{"compound": "1T-chromium ditelluride", "method": "DFT-LDA", "net magnetic moment μ [μB/atom]": 0.78, "experiment": "saturation moment per atom = 0.5667 μB"}